DFT (PBEsol) run on SrLa [Cmmm] finished: cell volume per atom = 41.3 Å^3/atom
DFT (PBEsol) run on strontium hafnate [Imma] (remark: doubtful) finished: harmonic average of the effective mass of holes over crystal directions = 2.181 m_0
rev-vdW-DF2 run on Cd3ZnSSe3 [R3m] finished: bulk modulus B = 52 GPa
DFT (r2SCAN) run on SbO2 [P42/mnm] finished: E_form = -1.30 eV atom⁻¹ [measured: Sb2O4 (orthorhombic, Pna21): formation enthalpy = -908 kJ/mol]
DFT (PBE) run on Y2CoGa8 [P4/mmm], biaxial ε_∥ = +0.8%, (110) plane finished: DOS near E_F (about ±0.4 eV) = 0.333 states/eV per atom
DFT (PBE) run on Ba5Ni5Sb [P-6m2] finished: cell volume per atom = 27.6 Å^3/atom
DFT (PBE) run on HfW2Mo3N6 [P-3m1], at 8 GPa finished: DOS near E_F (about ±0.4 eV) = 0.385 states/eV per atom
DFT (PBE) run on Zr6AlSiC4 [P-6m2] finished: E_form = -0.85 eV atom⁻¹
rev-vdW-DF2 run on Pb3Si2C3 [P3m1], on the lattice of Ge3Si2C3 finished: average distance from each atom to its closest neighbor = 1.946 Å, mean first-shell distance at the Pb site = 2.313 Å
DFT (PBEsol) run on ZB indium phosphide finished: calculated bandgap = 0.57 eV [measured: band gap = 1.35 eV (sphalerite, at Γ)]
DFT (PBE) run on TiTaRuCo [P4mm] finished: spin polarization near E_F = 29.47 %, max. atomic spin moment m_s = 1.299 μB
GFN1-xTB (tight binding) run on platinum disulfide [P-3m1], biaxial ε_∥ = +2%, (0001) plane finished: strain energy = 1.590 meV/atom, half-trace of the in-plane stress tensor (compression negative) = 0.990 GPa
DFT (r2SCAN) run on cesium manganese iodide [P63/mmc], biaxial ε_∥ = +2%, (0001) plane finished: lattice strain perpendicular to the (0001) planes = -0.542 %
HSE06@PBE run on GeSi5 [Imm2], at 4 GPa finished: calculated minimum vertical band gap = 1.583 eV
HSE06@PBE run on GaBNP [P-6m2], biaxial ε_∥ = +0.5%, (0001) plane finished: calculated minimum vertical band gap = 1.358 eV
DFT (PBEsol) run on CuAlTe2, sheet, +1.5% uniaxial strain in its plane, at right angles to a shortest lattice vector (remark: doubtful) finished: harmonic average of the effective mass of holes over crystal directions = 0.363 m_0
PET-MAD-S 1.6 (machine-learned potential) run on Nb3W3Al2 [Pmm2] finished: lowest zone-center optical phonon frequency (negative if imaginary) = 100.2 cm^-1
PET-MAD-S 1.6 (machine-learned potential) run on YAg2ScH8 [I-4] (remark: without LO-TO splitting) finished: highest Γ-point phonon frequency = 1347 cm^-1
DFT (PBEsol) run on calcium trisulfide [Pmm2], at 2 GPa finished: calculated bandgap = 0.00 eV
r²SCAN+rVV10 run on Mg2CdZnSe4 [P4/mmm] finished: E_form = -1.01 eV atom⁻¹
PET-OMat-S (machine-learned potential) run on Ag2Y [Fd-3m], same cell size and shape as Li2Y finished: bulk modulus B = 44 GPa
HSE06@PBE run on silica [C2/c] finished: calculated bandgap = 7.40 eV [measured: SiO2 (quartz, P3121): band gap = 9.0 eV (approximate)]
DFT (PBEsol) run on potassium niobate [Pm-3m], +1.2% axial strain in the [111] direction finished: cell volume per atom = 12.7 Å^3/atom [measured: unstrained KNbO3 (P4mm): volume = 12.98 Å³/atom (diffraction)]
PET-MAD-S 1.6 (machine-learned potential) run on ordered Cd0.375Zn0.625S [P3m1] (remark: without LO-TO splitting) finished: highest Γ-point phonon frequency = 348 cm^-1